r²SCAN predicts that Mo2Ru3Al [No. 65] (on the lattice of Nb2Ru3Al) has a mean distance to the nearest neighbour of 2.633 Å and a mean distance from the Mo site to its 14 nearest neighbours of 2.879 Å.

PBEsol gives Sc4In3GaO12 [P-1] (remark: without LO-TO splitting) a top optical phonon of 655 cm-1.

r2SCAN+D3(BJ)-ATM+SOC predicts that HfMo2VC4 [No. 139] has a density of states within about 0.2 eV of the Fermi level of 0.517 states/eV per atom.

SG4 gives Ca3SeC3 [No. 187] (-2.25% uniaxial strain along [0001], other dimensions held) a lowest optical phonon at the zone centre (negative if imaginary) of 79.16 cm⁻¹.

LDA predicts that Zr4Si2CN [No. 164] has a density of states within about 0.2 eV of the Fermi level of 0.352 states/eV per atom.

HSE06 predicts that Be3Zn2Te5 [No. 160] has a calculated smallest direct gap of 3.075 eV.

PBEsol predicts that In2Ga5AlP8 [P3m1] has a bulk modulus of 79 GPa.

HSE06 gives Cs2NiF5 [No. 123] (-1.2% uniaxial strain along [001]) a mean transverse strain of 0.408 %.

PBEsol predicts that Sb3Se2 [No. 166] (-3.6% biaxial strain in the (0001) plane) (remark: without LO-TO splitting) has a top optical phonon of 186 cm-1.

PBEsol gives Hf3TiGe2 [Fmm2] an energy of formation of -0.68 eV/atom.

HSE06+D3 gives NO2 [P-1] (at 4 GPa) a lowest optical phonon at the zone centre (negative if imaginary) of 104.9 cm⁻¹.

PBEsol predicts that Cs4Na2PAs [P-6m2] has an energy of formation of -0.30 eV/atom.

PET-OMat-S (machine-learned potential) predicts that ordered Sn0.2Ge0.1Si0.7 [No. 44] has an elastic Debye temperature of 397.8 K.

HSE06 gives TaIrNiZn [No. 119] an energy of formation of -0.51 eV/atom.

HISS predicts that CsRbSn2O3 [R-3m] (-1.6% biaxial strain in the (10-10) plane) (remark: without LO-TO splitting) has a top optical phonon of 738 cm-1.

CAM-B3LYP gives MgTe [No. 166] (-2% uniaxial strain along [11-20]) a calculated band gap of 5.44 eV. Experiment gives unstrained MgTe (F-43m) a band gap of 3.67 eV (2 K).

r²SCAN predicts that Pt3Ag2 [C2/m] has a density of states within about 0.4 eV of the Fermi level of 0.747 states/eV per atom.

r²SCAN predicts that SrCuGe3 [I4mm] (on the lattice of SrPtGe3) has a lowest optical phonon at the zone centre (negative if imaginary) of 93.50 cm⁻¹.

PBEsol predicts that NbCuZn [P-6m2] has an energy of formation of 0.01 eV/atom.

HSE06 gives infinite-layer CaCuO2 (+1.6% biaxial strain in the (110) plane) a density of states within about 0.2 eV of the Fermi level of 0.140 states/eV per atom.

PBEsol gives TiIr2In [No. 139] a phonon-limited resistivity at 300 K of 10.8 μΩ cm.

LDA predicts that ordered In0.75Al0.25Bi [No. 6] has a density of states within about 0.2 eV of the Fermi level of 0.057 states/eV per atom.

HSE06 gives Ga2S2Se [I41md] a calculated band gap of 3.48 eV.

LDA gives RbLi2Sb [R-3m] a hole mass (harmonic mean over directions) of 0.263 m_e.